Simulation summary

Formula & Space group & System & Functional & Remark & Result & measured \\
\hline
MgZnO2 & R-3m & (11-20) surface, 7.5 Å film & HSE06@PBE & - & calculated minimum direct energy gap 2.623 eV & MgZnO2 (alloy, P63mc): band gap = 4.5 eV (film) \\
(001)-oriented cubic Al$_{12}$Mo surface & Im$\bar{3}$ & 3.8 Å thin film & r2SCAN meta-GGA & - & vacuum work function 4.23 eV & - \\
monoclinic GeSb$_4$SnTe$_8$ & Cm & 2D sheet, 1-layer-thick film & r2SCAN meta-GGA & doubtful & electron affinity (EA) 4.69 eV & - \\
(0001)-oriented hcp copper surface & - & 8.2 Å thin film & DFT (PBE) & doubtful: it includes the strain energy of another functional's geometry & γ$_{surf}$ 1.29 J/m² & Cu (Fm-3m): mean surface energy = 1.725 J/m² (crystal-vapor) \\
cubic ordered HgSe$_{0.25}$S$_{0.75}$ & P$\bar{4}$3m & - & DFT-LDA & doubtful & Voigt–Reuss–Hill shear modulus 12.95 GPa; Young's modulus E in the Hill approximation 36.40 GPa; ν (Hill average) 0.405; polycrystalline longitudinal sound velocity 3.208 km s⁻¹; aggregate shear-wave velocity V$_S$ 1.279 km s⁻¹; Debye temperature derived from elastic moduli 146.3 K & - \\
rhombohedral Cd$_3$GeS$_4$ & R3m & - & DFT (PBE) & - & mean density of states in a window of roughly ±0.4 eV centred on E$_F$ 0.088 states/eV per atom; GeS–CdS mixing energy (R3m endmembers as reference) -9.441 meV per atom & - \\
stannite CuInSe$_4$Zn$_2$ & - & $\mathrm{V_{Cu}}^{0}$ center, 32-atom supercell, elemental reference states & PW91 & doubtful: it includes the strain energy of another functional's geometry & defect formation energy 0.51 eV & - \\
ScNbS2Se2 & C2/m & - & PET-OMat-S (machine-learned potential) & doubtful: it includes the strain energy of another functional's geometry & E$_f$ -1.14 eV/atom & - \\
monoclinic S$_6$ScTa & Pm & 2D sheet, 1-layer-thick film & DFT-LDA & doubtful & vacuum work function 4.62 eV & - \\
monoclinic Au$_2$P$_3$ & C2/m & $\mathrm{C_{P}}$ center (3-fold site), site fraction 1/18 & r2SCAN meta-GGA & - & a 5.834 angstrom; b 14.36 angstrom; lattice parameter c 4.661 angstrom; mean distance between the dopant and its 3 nearest neighbours 1.802 angstrom; relative change in mean atomic volume -2.578 % & - \\
SiO2 & P6322 & F substituting for O (site 2 of 2), 1 in 24 & DFT (PBE) & - & a 5.103 angstrom; lattice parameter c 8.785 angstrom; mean distance between the dopant and its 2 nearest neighbours 1.929 angstrom; relative change in mean atomic volume 1.889 % & - \\
rhombohedral C$_2$SiW & R3m & - & DFT (PBEsol) & - & mean density of states in a window of roughly ±0.2 eV centred on E$_F$ 0.400 states/eV per atom; mean carrier speed at the Fermi energy 3.406 10⁵ m/s & - \\
monoclinic ordered Ba$_{0.5}$Ca$_{0.5}$Sb$_2$ & Pm & $\mathrm{V_{Sb}}^{0}$ center (site 3 of 4), 24-atom supercell, elemental reference states & PET-OMat-S (machine-learned potential) & - & defect formation energy 0.67 eV & - \\
monoclinic B$_2$Co$_2$FeNi & Cm & $\mathrm{V_{Fe}}^{0}$ center, 36 atoms per supercell & DFT (PBEsol) & - & mean density of states in a window of roughly ±0.4 eV centred on E$_F$ 1.005 states/eV per atom; spin polarization around the Fermi energy -41.34 %; total magnetic moment per cell 19.82 Bohr magnetons; max. atomic spin moment m$_s$ 1.930 Bohr magnetons & - \\
(010)-oriented monoclinic In$_3$Sn surface & Cm & 8.3 Å thin film & r²SCAN+D3(BJ)+SOC & doubtful: it includes the strain energy of another functional's geometry & γ$_{surf}$ 0.37 J/m² & - \\
(100)-oriented orthorhombic CoGe$_2$Pd surface & Pmn2$_1$ & 10.2 Å thin film & DFT (PBE) & doubtful: it includes the strain energy of another functional's geometry & γ$_{surf}$ 1.37 J/m² & - \\